Calculated properties

ordered W0.5Mo0.5Se2, two-dimensional (2D) nanosheet, biaxial in-plane strain ε = +2% / rSCAN / energy difference ΔE with respect to the unstrained lattice: 10.86 meV per atom / average in-plane stress σ2D (+ tensile, − compressive): 2.777 N/m
Bi2RuFeO6 (space group #123), under 8 GPa / DFT (PBE) / V/N: 12 A^3/atom
Ti2HfC3 (space group #139) / DFT (PBEsol) / C33: 550.8 GPa / C44: 165.1 GPa / direction-averaged Drude plasma frequency: 2.919 eV / unscreened plasma energy in the basal plane: 2.814 eV / intraband plasma frequency ωp (E ∥ c): 3.118 eV / directionally averaged resistivity–mean free path product: 32.10 10⁻¹⁶ Ω m²
MoPt2Ni2Si4 (space group #156) / DFT (PBE) / formation energy: -0.1 eV/atom
cubic diamond (C) / DFT (PBEsol) (remark: doubtful: the result may have an error that comes from the set-up or the analysis) / me*: 0.40 m₀; vs experiment: electron mass = 0.386 m_e (diamond, single crystal, conductivity, time-resolved cyclotron resonance)
As2Te3 (space group C2/m) / revPBE+D3(BJ) / lowest optical phonon frequency at Γ (imaginary shown as negative): 49.27 cm-1
Sc2GeSiO7 (space group Cm) / AM05 / V/N: 12 A^3/atom
ordered In0.5Al0.5N (space group #187) / DFT (PBEsol) / calculated VBM–CBM gap: 0.7 eV; vs experiment: In0.5Al0.5N (alloy, wurtzite, P63mc): optical gap = 2.56 eV (film, sputtered on sapphire, degenerate n-type 10^20-10^21 cm-3, Burstein-Moss shifted)
TaWN2 (space group #156), -2% [0001] uniaxial strain / PET-OMat-S (machine-learned potential) / V/N: 13 A^3/atom
SrGe6N8 (space group #44) / HSE06@PBE / calculated VBM–CBM gap: 4.2 eV
TaNb5Mo6Al4 (space group #5) / DFT (PBE) (remark: doubtful) / electronic density of states near the Fermi level (within about 0.4 eV): 0.857 states/eV per atom
LiAg3Pd2H4 (space group #38) / r2SCAN meta-GGA / electronic density of states near the Fermi level (within about 0.2 eV): 0.111 states/eV per atom
HfSnS4 (space group #65), +2% biaxial strain in (001), no Poisson relaxation / DFT (PBE) / energy difference ΔE with respect to the unstrained lattice: 7.904 meV per atom / avg. in-plane stress (+ = tension): 2.633 GPa
Ti4C3N (space group Pm-3m) / DFT-LDA / electronic density of states near the Fermi level (within about 0.2 eV): 0.224 states/eV per atom
SnO2 (space group P6222) / r2SCAN meta-GGA / calculated VBM–CBM gap: 2.4 eV; vs experiment: SnO2 (rutile, P42/mnm): band gap = 3.8 eV (powder, UV-vis-NIR diffuse reflectance)
double perovskite Sr2MgWO6 (space group #87), -3% biaxial strain in (001), no Poisson relaxation / revPBE+SOC (remark: doubtful) / me*: 1.34 m₀
ZrSe2, sheet / HSE06 hybrid DFT / ionisation energy: 6.0 eV
ordered ZrS1.5Te0.5 (space group #31), -1% isotropic strain within the (010) plane / DFT (PBE) (remark: doubtful) / electronic density of states near the Fermi level (within about 0.4 eV): 0.374 states/eV per atom
In2AlGaAs4 (space group P3m1), at 6 GPa / SCAN / calculated direct band gap: 0.654 eV
Cd2TiSnO6 (space group #146), -1.6% isotropic strain within the (0001) plane / DFT-LDA / calculated direct band gap: 2.295 eV
PbTaO3 (space group #221) / MACE-MPA-0 (machine-learned potential) / V/N: 14 A^3/atom
Mo2GaC MAX phase (space group P63/mmc) / revTPSS / V/N: 13 A^3/atom
ordered Ga0.5Al1.5O3 (space group #146), +1.6% isotropic strain within the (0001) plane / CHGNet 0.3.0 (machine-learned potential) / energy difference ΔE with respect to the unstrained lattice: 6.038 meV per atom / avg. in-plane stress (+ = tension): 6.585 GPa
ordered In0.4Ga0.6As (space group #5) / HSE06 hybrid DFT / calculated VBM–CBM gap: 0.6 eV; vs experiment: In0.4Ga0.6As (alloy, F-43m): band gap = 0.9 eV (polycrystal, direct, n-type, extrapolated to 0 K, optical absorption)
W3MoO12 (space group P4mm), +0.8% biaxial strain in the (001) plane / DFT (PBE) / V/N: 14 A^3/atom
Cu2PbTiO4 (space group #119), under 20 GPa / DFT (PBEsol) (remark: doubtful) / electronic density of states near the Fermi level (within about 0.2 eV): 0.226 states/eV per atom
CaCu5-type LaCo5, -0.5% [1-100] uniaxial strain / DFT (PBEsol) / net magnetic moment μ: 1.1 μ_B/atom; vs experiment: unstrained LaCo5 (CaCu5 type, P6/mmm): saturation moment per atom = 1.18 μB
CdZn3S3Se (space group #156) / PBE0@PBE / calculated VBM–CBM gap: 3.2 eV
MoFeIn (space group I4mm) / DFT (PBE) / calculated VBM–CBM gap: 0.0 eV
ordered W0.25Mo0.75S2 (space group #8), +1% [010] uniaxial strain / r2SCAN+rVV10 / calculated direct band gap: 1.420 eV
Au2Se3 (space group #43) / r2SCAN meta-GGA / crystal density: 8.812 g/cc / average nearest-neighbor distance ⟨dNN⟩: 2.493 Å / cell length a: 11.96 Å / lattice parameter b: 14.79 Å / unit-cell edge length c: 5.377 Å / average distance from the Se site to its first coordination shell: 2.515 Å; vs experiment: Au2Se3 (amorphous): density = 4.65 g/cm³
LiAgCuS2 (space group #12) / SevenNet-0 (machine-learned potential) / lowest optical phonon frequency at Γ (imaginary shown as negative): -58.31 cm-1